Calculations on EuGa2S2Se2 (space group Pm) with DFT-PBE yield an average volume per atom of 25.3 A^3/atom.

Calculations on Eu2SrAlP3 (space group Cmce) with PBE+U yield an average volume per atom of 26.4 A^3/atom.

Calculations on In4Sb3As (space group P-43m, no. 215) with MACE-MPA-0 (machine-learned potential) yield an average volume per atom of 34.5 A^3/atom.

Calculations on BaHgTe2 (space group R-3m) with MACE-MPA-0 (machine-learned potential) yield an average volume per atom of 36.3 A^3/atom.

Measurements on CuInSe2 (I-42d) find a volume of 24.26 Å³/atom (diffraction). Calculations on chalcopyrite copper indium diselenide (space group I-42d, no. 122) with DFT-PBEsol yield an average volume per atom of 24.1 A^3/atom.

Calculations on tin carbide (space group P6_3mc, no. 186) with MACE-MPA-0 (machine-learned potential) yield an average volume per atom of 16.1 A^3/atom.

With rigid-ion Morse (force field), we obtain for the magnesium zinc oxide Mg4Zn3O7 (space group R3m, no. 160) ((0001) plane strained biaxially by +1%) an average volume per atom of 9.4 A^3/atom.

Measurements on Fe3Pt (Pm-3m) find a volume of 14.49 Å³/atom (diffraction). Calculations on L12 Fe3Pt (space group Pm-3m, no. 221) with DFT-PBE yield an average volume per atom of 13.0 A^3/atom.

With PET-OMAD-S (machine-learned potential), we obtain for the cadmium zinc selenide CdZn3Se4 (space group P3m1, no. 156) an average volume per atom of 23.8 A^3/atom.

Calculations on the Ti-Pd-Zn compound TiPd2Zn (space group P4/mmm, no. 123) ((001) plane strained biaxially by +1%) with DFT-PBEsol yield an average volume per atom of 14.7 A^3/atom.

Experiment gives unstrained Zn2SiO4 (R-3) a volume of 12.52 Å³/atom (diffraction). With SevenNet-0 (machine-learned potential), we obtain for zinc silicate (space group I-42d, no. 122) ((001) plane strained biaxially by -2%) an average volume per atom of 11.7 A^3/atom.

With CHGNet 0.3.0 (machine-learned potential), we obtain for AgBiCrMoO8 (space group I-4, no. 82) ((110) plane strained biaxially by -3%) an average volume per atom of 13.3 A^3/atom.